DFT results

crystal  symmetry  system  method  remark  result  lab value
CuAu-ordered AsGa₂P  -  -  PBE+D3(BJ)  -  shear modulus (Hill average) 45.64 GPa; Young's modulus (Hill average) 114.4 GPa; Poisson's ratio (Hill average) 0.254; longitudinal speed of sound in a polycrystal 5.448 km/s; transverse speed of sound in a polycrystal 3.130 km/s; elastic Debye temperature 370.2 K  -
VMoN2  P-3m1  (10-10) surface, 9.7 Å film  GGA-PBE  -  surface energy 2.00 J/m2  -
BaSrGa3Al  P3m1  -  GGA-PBEsol  -  formation energy -0.42 eV/atom  -
Al₇BaGaSr  Cm  -  PBE+D3(BJ)  doubtful: it includes the strain energy of another functional's geometry  energy of mixing from BaSrGa8 and BaSrAl8 in the C2/m structure -13.33 meV/atom  -
AlGaN₈Sc₄Y₂  P1  -  SCAN  -  computed band gap 0.96 eV  -
Sb2Se3  Pnma  sheet, 3 layers  PBEsol+D3(BJ)  -  electron affinity 4.32 eV  Sb2Se3 (Pnma): electron affinity 4.15 eV
F₁₂MnSb₂  -  Sn substitutional on Sb in a sheet, with 16.7% tin  r²SCAN  doubtful  electron affinity 8.85 eV  -
Al₂Pd₅Pt₇Zn₂  I4̄2m  -  PET-OMat-S (machine-learned potential)  -  formation energy -0.50 eV/atom  -
AlGa₂Sb₃  C222₁  (1 1 0) face, 11.6-Å-thick slab  GGA-PBEsol  -  computed band gap 0.52 eV  -
CFO₃RbSr  -  (112̄0)-cut slab, approximately 8 Å thick  DFT-LDA  -  ionization potential 5.61 eV  -
AlInO3  R3c  -  GGA-PBE  -  longitudinal speed of sound in a polycrystal 7.007 km/s; transverse speed of sound in a polycrystal 3.974 km/s; elastic Debye temperature 600.0 K  -
wurtzite aluminum arsenide  -  -  GGA-PBE  -  volume 23.5 Å³/atom  AlAs (F-43m): volume 22.67 Å³/atom (diffraction)
CoLaSi  P4/nmm  (1 0 0) face, 6.0-Å-thick slab  DFT-LDA  doubtful: it includes the strain energy of another functional's geometry  surface energy 1.47 J/m2  -
MoS₂Se₂Ta  P3m1  neutral missing Se atom (next to 3 Ta), supercell of 24 atoms  vdW-DF-cx  doubtful  density of states within about 0.4 eV of the Fermi level 0.226 states/eV per atom  -
N₃NbTa₅  Cm  neutral Nb-on-Ta antisite (site 3 of 3), supercell of 27 atoms  r²SCAN  -  mean outward shift of the defect site's first shell of neighbours 0.013 Å; largest shift of a host atom 0.015 Å  -
AgAlCu  Imm2  (1 0 0) face, 7.6-Å-thick slab  r2SCAN+rVV10  -  work function 4.23 eV  -